Simulation summary

When a two-dimensional (2D) nanosheet of ordered GeI₀.₅Br₁.₅ is calculated with r²SCAN, the E_vac − E_VBM is 6.29 eV.

When the (112̄0) Al₂AsInP₂ surface (#156) (4.0 Å thick) is calculated with r²SCAN, the calculated energy gap is 2.31 eV.

As measured, CsCoCl3 (P63/mmc) has an ordered moment of 3.11 μB (for Co, extrapolated to 0 K, by neutron diffraction, on a single crystal). When cesium cobalt trichloride (#194) is calculated with optB88-vdW, the maximum local spin moment is 2.464 μ_B.

When Ga substituting for Ge (GaGe) in A15 GeMo₃ (on 1 of 8 sublattice sites) is calculated with r²SCAN, the DOS within ~0.4 eV of E_F is 0.478 states/eV per atom.

We ran LAK on P substituting for N (PN) (site 1 of 2) in Hf₄N₃ (#139) (16.7% P-doped) and found that its DOS within ~0.4 eV of E_F is 0.421 states/eV per atom.

When a (100)-oriented film of zirconia (around 9 angstroms thick, outermost zirconium swapped out for hafnium) is calculated with HSE06, the E_vac − E_VBM is 6.14 eV.

We ran PBEsol on the (001) FeSi-type ruthenium monosilicide surface (#198) (7.0 Å thick) and found that its vacuum work function is 4.79 eV.

When a neutral Mo vacancy in MoGe2 (Pnma) (24-atom cell, Mo-rich) is calculated with r²SCAN (remark: doubtful: it includes the strain energy of another functional's geometry), the ΔE_f is 2.88 eV.

We ran PBEsol on a neutral missing C atom (VC) (next to 2 Nb and 4 Ti) in CNNbTi (#119) (32-atom supercell) and found that its mean outward displacement of first-shell atoms from the defect site is 0.077 Å and its largest atomic shift in the host crystal is 0.093 Å.

When the (001) pyrite-type silicon diphosphide surface (5.7 Å thick) is calculated with PBE (remark: doubtful: it includes the strain energy of another functional's geometry), the surface energy σ is 0.41 J/m2.

When a neutral native Mg interstitial (Mgᵢ) in magnesium oxide (#136) (32-atom supercell, Mg-rich conditions) is calculated with MACE-MPA-0 (machine-learned potential), the ΔE_f is 2.08 eV.

When the (110) AlCoNiRu surface (#216) (8.1 Å thick) is calculated with PET-OMat-S (machine-learned potential), the surface energy σ is 2.01 J/m2.

We ran r2SCAN+D3(BJ) on the (101̄0) wurtzite magnesium telluride surface (#186) (12.0 Å thick) (remark: doubtful: it includes the strain energy of another functional's geometry) and found that its surface energy σ is 0.44 J/m2.

When HfPt2SeS4Te (Cm) is calculated with optB88-vdW (remark: doubtful), the DOS within ~0.4 eV of E_F is 0.191 states/eV per atom.

We ran rev-vdW-DF2 on the (112̄0) NNbTa surface (#156) (7.7 Å thick) (remark: doubtful: it includes the strain energy of another functional's geometry) and found that its surface energy σ is 3.04 J/m2.

We ran PBE on the (110) N₃TiZr₂ surface (#139) (6.8 Å thick) and found that its vacuum work function is 2.42 eV.